formula; symmetry; case; functional; remark; result; lab value
CuTiSn; P63mc, #186; -; PBEsol; -; computed band gap Eg 0.00 eV; -
ordered Ba0.5Sr0.5Hf0.5Ti0.5O3; F-43m, #216; under biaxial strain of -2.25% in the (001) plane, other dimensions fixed; MACE-MPA-0 (machine-learned potential); -; "ΔE vs. the undeformed cell 18.53 meV/atom; direction-averaged in-plane stress σip (positive for tension) -10.35 GPa"; -
ordered Sn0.25Si0.75O2; Fmm2, #42; under an applied pressure of 4 GPa; r2SCAN0; -; computed band gap Eg 6.36 eV; -
pyrophanite (MnTiO3); R-3; -4.5% biaxial strain in the (0001) plane; PBE; -; magnetization M 0.00 μ_B/atom; -
B3 BeS; -; -; PBE; without LO-TO splitting; highest optical phonon frequency at Γ 556 1/cm; -
beta-Si3N4; P63/m; -; PBE; -; computed band gap Eg 4.16 eV; Si3N4 (amorphous): band gap 5.0 eV (298 K)
Ti2Ru3Al3; P-4m2; +1.6% biaxial strain in the (100) plane; PBE; -; "unit cell dimension c 8.286 Å; ρ 6.758 g cm⁻³; mean nearest-neighbour (NN) spacing 2.657 Å; minimum distance from Ti to its nearest neighbors 2.640 Å; maximum first-shell bond length around titanium 2.987 Å; out-of-plane strain ε⊥ for the (100) orientation -2.382 %"; -
TeO2; P43212, #96; -0.8% biaxial strain parallel to (001); HSE06@PBE; -; computed Eg^dir 4.020 eV; unstrained TeO2 (alpha-TeO2 (paratellurite), P41212): smallest direct gap 3.79 eV (powder, diffuse reflectance spectroscopy)